{"compound": "Hf2NbMn3", "space_group": "R-3m", "method": "optB86b-vdW", "cell volume per atom [Å3/atom]": 15.3}
{"compound": "tetragonal double perovskite strontium zinc tungstate", "method": "GGA-PBEsol", "cell volume per atom [Å3/atom]": 12.4, "measured": "Sr2ZnWO6 (Fm-3m): volume 12.59 Å³/atom (diffraction)"}
{"compound": "Fe3Al", "space_group": "Fm-3m", "system": "-0.75% uniaxial strain along [110]", "method": "MEAM (force field)", "cell volume per atom [Å3/atom]": 11.9}
{"compound": "polar orthorhombic zirconium dioxide", "system": "(010) biaxial strain, ε = +3%", "method": "PET-MAD-S 1.6 (machine-learned potential)", "cell volume per atom [Å3/atom]": 11.8, "measured": "unstrained ZrO2 (Pca21): volume 11.28 Å³/atom (diffraction)"}
{"compound": "MgLa2Cu3Al4", "space_group": "P-4m2", "method": "HSE06 hybrid DFT", "cell volume per atom [Å3/atom]": 20.1}
{"compound": "Rh8Ga", "space_group": "I4/mmm", "method": "PET-OMat-S (machine-learned potential)", "cell volume per atom [Å3/atom]": 14.1}
{"compound": "Sc3Cu", "space_group": "Pm-3m", "method": "r2SCAN meta-GGA", "cell volume per atom [Å3/atom]": 20.4}
{"compound": "Sn3Bi2Se3Te3", "space_group": "C2/m", "method": "GGA-PBEsol", "cell volume per atom [Å3/atom]": 30.1}
{"compound": "Ba2LaSbO6", "space_group": "Fm-3m", "method": "GGA-PBEsol", "cell volume per atom [Å3/atom]": 16.0}
{"compound": "Au3Cd4", "space_group": "I4/mmm", "method": "HSE12s", "cell volume per atom [Å3/atom]": 19.6}
{"compound": "Be4Zn2Se5Te", "space_group": "P3m1", "method": "r2SCAN meta-GGA", "cell volume per atom [Å3/atom]": 20.0}
{"compound": "PbCd3S4", "space_group": "Pm", "system": "(001) biaxial strain, ε = +2.25%", "method": "r2SCAN meta-GGA", "cell volume per atom [Å3/atom]": 27.5}
{"compound": "Zr5In2N3", "space_group": "R-3m", "method": "r2SCAN meta-GGA", "cell volume per atom [Å3/atom]": 16.4}
{"compound": "Sr3In2O4Te2", "space_group": "R-3m", "system": "at 3 GPa", "method": "rVV10", "cell volume per atom [Å3/atom]": 19.8}
{"compound": "HfSi3C2Ge2", "space_group": "P-4m2", "method": "OFR2", "cell volume per atom [Å3/atom]": 15.1}
{"compound": "orthorhombic SrCuO2", "system": "under uniaxial strain of +1% in the [010] direction", "method": "r2SCAN+rVV10", "cell volume per atom [Å3/atom]": 13.3}
{"compound": "C30H32N2O2", "space_group": "P-1", "system": "1 GPa", "method": "rVV10", "cell volume per atom [Å3/atom]": 8.0, "measured": "C30H32N2O2 (P-1) at ambient pressure: volume 9.14 Å³/atom (293 K, diffraction)"}
{"compound": "RuCoAg2Al6", "space_group": "P3m1", "method": "GGA-PBEsol", "cell volume per atom [Å3/atom]": 15.7}
{"compound": "TaNi6Ge", "space_group": "P4/mmm", "method": "PET-OMat-S (machine-learned potential)", "cell volume per atom [Å3/atom]": 11.9}
{"compound": "Zn4SnTe4Se", "space_group": "Cm", "method": "PET-OMat-S+D3(BJ) (machine-learned potential)", "cell volume per atom [Å3/atom]": 29.4}
{"compound": "Mg2RhAl3", "space_group": "R-3m", "system": "20 GPa", "method": "HSE03", "cell volume per atom [Å3/atom]": 14.4}
{"compound": "Ga3Al5PAs7", "space_group": "Pm", "method": "GFN1-xTB (tight binding)", "cell volume per atom [Å3/atom]": 22.4}
{"compound": "Hf2ZrSiO8", "space_group": "P-42m", "method": "MACE-MPA-0 (machine-learned potential)", "cell volume per atom [Å3/atom]": 10.7}
{"compound": "anti-ThCr2Si2-type Gd2BiO2", "method": "CHGNet 0.3.0 (machine-learned potential)", "cell volume per atom [Å3/atom]": 20.8}
{"compound": "Mn2NiMoO6", "space_group": "R3", "system": "8 GPa", "method": "SevenNet-l3i5 (machine-learned potential)", "cell volume per atom [Å3/atom]": 10.7}
{"compound": "GeCl3F3Si", "space_group": "C2/m", "system": "2 GPa", "method": "r2SCAN+D3(BJ)", "cell volume per atom [Å3/atom]": 20.2}
{"compound": "CdS", "space_group": "P63mc", "method": "Stillinger-Weber (force field)", "cell volume per atom [Å3/atom]": 24.8, "measured": "CdS (F-43m): volume 24.81 Å³/atom (diffraction)"}
{"compound": "Hf2MoSe2Te4", "space_group": "P3m1", "method": "rev-vdW-DF2", "cell volume per atom [Å3/atom]": 27.0}
{"compound": "LaClAt2", "space_group": "R3m", "method": "rev-vdW-DF2", "cell volume per atom [Å3/atom]": 39.1}
{"compound": "Rb2BaSn2Se4", "space_group": "C2/m", "method": "GGA-PBEsol", "cell volume per atom [Å3/atom]": 33.4}
{"compound": "AuPbBi", "space_group": "P3m1", "method": "GGA-PBEsol", "cell volume per atom [Å3/atom]": 28.1}
{"compound": "FePd8Cu2", "space_group": "C2/m", "system": "(001) biaxial strain, ε = -1%", "method": "GGA-PBEsol", "cell volume per atom [Å3/atom]": 13.7}